Simulation summary

[B3LYP] Al2NP (P3m1), biaxial ε∥ = -2%, (0001) plane: theoretical bandgap = 0.8 eV
[SCAN] wurtzite cadmium telluride: theoretical bandgap = 1.1 eV; vs experimental value: CdTe (P63mc): band gap = 1.47 eV (film, UV-Vis absorption)
[DFT (PBEsol)] Pb2HfTiO6 (P4/mmm): theoretical bandgap = 1.6 eV
[DFT (PBE)] VReSe2S2, 2D sheet, +1% in-plane uniaxial strain perpendicular to the shortest lattice vector, other dimensions fixed: theoretical bandgap = 1.0 eV
[DFT (PBE)] Sc4YAl2N7 (R3m), 12 GPa: theoretical bandgap = 0.0 eV
[LDA (VWN)] InCd3 (Pm-3m), on the lattice of NbCd3: theoretical bandgap = 0.0 eV
[DFT (PBEsol)] Co3ZnF8 (P2/m), -1.5% uniaxial strain along [010]: theoretical bandgap = 0.2 eV
[WC] Zr2TaTiSe8, 2D sheet: theoretical bandgap = 0.0 eV